ordered In0.5Ga0.5S0.5Te0.5 (No. 31), -1.5% uniaxial strain parallel to [100] by PET-OMAD-S (machine-learned potential) → total energy per atom referenced to zero strain 0.871 meV atom⁻¹, axial stress under uniaxial loading (tensile positive) -0.744 GPa
BaFe2TiO6 (No. 123) by PBEsol (remark: doubtful) → total magnetic moment per atom 0.46 μ_B/atom
BaAl2HfO6 (No. 123) by PBEsol → average electron effective mass 0.53 m0
Hf2VTiN4 (No. 65) by LDA (remark: doubtful: it includes the strain energy of another functional's geometry) → formation energy from the elements -2.19 eV/atom
ZnPbO2 (No. 99), +0.8% uniaxial strain parallel to [110] by GLLB-SC → calculated minimum direct band gap 3.625 eV
orthorhombic tridymite (silica) (No. 20), -2.4% uniaxial strain parallel to [100] by PBE → unit-cell edge length a 4.927 Å, lattice parameter b 8.935 Å, cell length c 8.312 Å, density 2.181 g/cm3, mean nearest-neighbor separation 1.621 Å, shortest Si–neighbor distance in the first coordination shell 1.616 Å; vs experiment: SiO2 (C2221): a = 5.034, b = 8.755, c = 8.212 Å (diffraction, on the paper's own axes); unstrained SiO2 (α-tridymite, C2221): density 2.26 g/cm³
ordered WSe1.5Te0.5 (No. 156) by LDA → calculated band gap Eg 0.50 eV
In4Ga3As7 (No. 160), R3m configuration, 29% heteroatomic pairs by PET-OMAD-S+D3(BJ) (machine-learned potential) → atomic volume 25.1 Å^3/atom
ZrOSe (No. 115) by PBEsol → density 4.894 g/cm3, mean nearest-neighbor separation 2.258 Å, unit-cell edge length a 3.688 Å, cell length c 9.289 Å, average nearest-neighbor distance at the 2-coordinate Se site 2.513 Å
ordered In0.5Ga0.5BN2 (No. 38) by MACE-MPA-0 (machine-learned potential) (remark: without LO-TO splitting) → ω_max(Γ) 894 1/cm
titanium dioxide-II by r²SCAN → directionally averaged hole effective mass (harmonic mean) 1.514 m0; vs experiment: TiO2 (anatase, I41/amd): hole mass 0.8 m_e
PtCu (No. 141) by EAM (force field) → atomic volume 12.8 Å^3/atom